Calculated properties

[r2SCAN+D4] Al4Se3S in P3m1: calculated minimum direct band gap = 2.754 eV
[GW (G₀W₀@PBEsol)] hexagonal La2O3 in P-3m1, +2.25% biaxial strain in the (0001) plane: calculated minimum direct band gap = 5.446 eV; vs measured: La2O3 (C-form, Ia-3): optical gap = 5.6 eV (film, onset of strong absorption, UV absorption edge)
[r²SCAN] GeBi2Sb2Te7 in P3m1, +3% biaxial strain in the (0001) plane, other dimensions held: calculated minimum direct band gap = 0.414 eV
[GGA-PBEsol] MgCd2ZnS4 in P3m1, -0.8% uniaxial strain along [11-20]: calculated minimum direct band gap = 1.335 eV
[LAK] Sr2BiTaO6 in Pmm2: calculated minimum direct band gap = 2.693 eV
[GGA-PBE] HfGeO4 in Cmmm, +1.5% uniaxial strain along [010]: calculated minimum direct band gap = 1.499 eV
[GFN1-xTB (tight binding)] ordered Si0.5Ge0.5 in P3m1: calculated minimum direct band gap = 0.479 eV
[PBE+D3] AlB3P4 in Pmm2: calculated minimum direct band gap = 0.715 eV
[HSEsol] ScGaN2 in P4/mmm: calculated minimum direct band gap = 1.133 eV
[GGA-PBE] cubic perovskite KNbO3, +2.25% shear strain between [001] and [110]: calculated minimum direct band gap = 2.102 eV
[GGA-PBE] ScIn2AlO6 in R3, on the lattice of ScGa2AlO6: calculated minimum direct band gap = 3.668 eV
[GGA-PBEsol] Ca3AsSb in Pm-3m: calculated minimum direct band gap = 0.419 eV
[PBE+D3(BJ)] SbSBr in Pnma, -1% biaxial strain in the (010) plane: calculated minimum direct band gap = 1.788 eV; vs measured: unstrained SbSBr (Pnma): band gap = 2.2 eV
[r²SCAN] InGaAlP3 in P3m1: calculated minimum direct band gap = 1.533 eV
[HSE] ordered Cs0.25K0.75Cl in Pm-3m, +1.6% biaxial strain in the (001) plane: calculated minimum direct band gap = 5.697 eV
[HSE06@PBE] SnGe3O7 in C2: calculated minimum direct band gap = 3.270 eV
[HSEsol] GeSi11 in P-4m2, +2.4% biaxial strain in the (001) plane (remark: doubtful: the step to a band edge, which was taken from another method's bands, may not hold here): calculated minimum direct band gap = 0.785 eV
[GW (G₀W₀@PBE)] InAl3SbAs3 in Cm: calculated minimum direct band gap = 1.506 eV
[HSE06@PBE] Hf2ZrS6 in P-3m1, +0.75% uniaxial strain along [1-100]: calculated minimum direct band gap = 2.554 eV
[PW91] NaI in Pm-3m: calculated minimum direct band gap = 2.759 eV; vs measured: NaI (Fm-3m): band gap = 5.9 eV (300 K, Tl-activated scintillator)
[GGA-PBE] ScGa2AlO6 in R3, -2.4% uniaxial strain along [0001]: calculated minimum direct band gap = 4.135 eV
[HSE] HfGeSi2O8 in Cmm2: calculated minimum direct band gap = 4.578 eV
[PBE0] ordered AlP0.5As0.5 in R3m, +3.6% biaxial strain in the (0001) plane, other dimensions held: calculated minimum direct band gap = 3.070 eV
[HSE06@PBE] hexagonal BN, +1% uniaxial strain along [11-20]: calculated minimum direct band gap = 4.829 eV; vs measured: BN (hexagonal (layered), P63/mmc): smallest direct gap = 6.42 eV (film, 300 K, photocurrent excitation spectroscopy)
[vdW-DF-cx] ordered W0.25Mo0.75S2 in Imm2: calculated minimum direct band gap = 1.524 eV
[GGA-PBE] K2TaNbO6 in R3m: calculated minimum direct band gap = 2.049 eV
[rSCAN] delta-RbPbI3: calculated minimum direct band gap = 2.792 eV
[HSE06@PBE] 2H-WTe2 in P63/mmc: calculated minimum direct band gap = 1.338 eV
[HSE06@PBE] Cs3Na3O2Br2 in Fmmm: calculated minimum direct band gap = 2.387 eV
[GW (G₀W₀@PBE)] AlTaO4 in P2/c: calculated minimum direct band gap = 5.703 eV
[PBE0] ordered Cd0.5Zn0.5S in P-4m2, on the lattice of CdZnSe2: calculated minimum direct band gap = 2.855 eV
[HSE06@PBE] In4GaAlN6 in Cm, +2% uniaxial strain along [001], other dimensions held: calculated minimum direct band gap = 1.217 eV